GeIr2LaP (P4/nmm, tetragonal)
functional: r2SCAN+SOC
near-Fermi-level density of states (DOS, window half-width ≈ 0.4 eV): 0.495 states/eV per atom

Mn4SiV3 (R-3m, rhombohedral), substitutional lead on the silicon site, 1/4 substitution
functional: BEEF-vdW
remark: doubtful: it includes the strain energy of another functional's geometry
ΔE_sub: 4.24 eV

SrZn4Si3 (P4/mmm), neutral Zn vacancy, 32-atom cell
functional: r²SCAN
near-Fermi-level density of states (DOS, window half-width ≈ 0.4 eV): 0.232 states/eV per atom

ordered MoSe1.5Te0.5 (C2/m, monoclinic)
functional: r²SCAN
CBM effective mass: 0.57 m_e

Mo3Ni2O8 (P6_3mc, hexagonal)
functional: GGA-PBEsol
largest on-site spin moment: 1.514 μB
measured: ordered moment = 1.47 μB (hexagonal, polar honeycomb M2Mo3O8 type, single crystal, for Ni, 2 K, single-crystal neutron diffraction)

I2PdTe (P2_1/m, monoclinic)
functional: rev-vdW-DF2
volume: 30.7 Å³ per atom

L12 Pd3Pu (Pm-3m, cubic)
functional: GGA-PBEsol
formation energy: -0.11 eV atom⁻¹

Mo2Se8TaW (P-6m2, hexagonal), substitutional bismuth on the molybdenum site, 1/6 substitution
functional: rev-vdW-DF2
ΔE_sub: 4.18 eV

InNi2Zr2(110) slab (Cmmm, orthorhombic), d_slab = 7.5 Å
functional: r2SCAN+rVV10
near-Fermi-level density of states (DOS, window half-width ≈ 0.2 eV): 0.934 states/eV per atom

BaZn2Al5 (Immm), (100) surface, 8.5 Å film
functional: PET-MAD-S 1.6 (machine-learned potential)
surface energy σ: 0.71 J/m²

Pt4AlGa (Pmc21)
functional: GGA-PBEsol
volume: 14.6 Å³ per atom

CoRu3(0001) slab (P6_3/mmc, hexagonal), d_slab = 8.3 Å
functional: r²SCAN
near-Fermi-level density of states (DOS, window half-width ≈ 0.2 eV): 1.093 states/eV per atom

yttrium tetraboride (P4/mbm, tetragonal)
functional: HSE
near-Fermi-level density of states (DOS, window half-width ≈ 0.4 eV): 0.096 states/eV per atom

double perovskite La2MgO6Zr
functional: MACE-MPA-0 (machine-learned potential)
volume: 13.6 Å³ per atom

C6Si5Sn (P-4m2, tetragonal), substitutional gallium on the tin site, 1/4 substitution
functional: HSE
remark: doubtful: it includes the strain energy of another functional's geometry
ΔE_sub: -0.50 eV

NiScSn (F-43m, cubic)
functional: GGA-PBEsol
near-Fermi-level density of states (DOS, window half-width ≈ 0.4 eV): 0.947 states/eV per atom

Co16FeMo (C2/m, monoclinic)
functional: GGA-PBEsol
total magnetic moment per atom: 1.35 μB/atom

D019 Ir3W, substitutional gold on the iridium site, 1/18 substitution
functional: optB86b-vdW
near-Fermi-level density of states (DOS, window half-width ≈ 0.4 eV): 0.619 states/eV per atom

Rb2NaMnF6, (100) film, about 12 Å thick
functional: HSE
E_vac − E_CBM: 3.59 eV

Se8SnTaZr2 (Pm, monoclinic), two-dimensional crystal, 2 monolayers
functional: r2SCAN+D3(BJ)-ATM
work function Φ: 5.45 eV

ordered In0.25Ga0.25Al0.5N (I-4, tetragonal), substitutional mercury on the aluminum site (site 1 of 2), 1/8 substitution
functional: LAK
net magnetic moment of the simulation cell (spin only): 1 μB
largest on-site spin moment: 0.166 μB

Hf2O8TiW (Pm, monoclinic)
functional: GGA-PBEsol
unit cell dimension a: 4.777 angstrom
lattice parameter b: 3.074 angstrom
lattice constant c: 9.521 angstrom

chalcopyrite silver thioaluminate, substitutional scandium on the aluminum site, x_Sc = 10%
functional: HSE
unit cell dimension a: 5.745 angstrom
lattice constant c: 10.52 angstrom
doped-site bond distance d_avg, averaged over the 4 nearest neighbours: 2.434 angstrom
ΔV/V (per-atom volumes): 1.392 %

As5BGa2In2(11-20) slab (R3m, rhombohedral), d_slab = 6.0 Å
functional: v2-sregTM
calculated VBM–CBM gap: 0.27 eV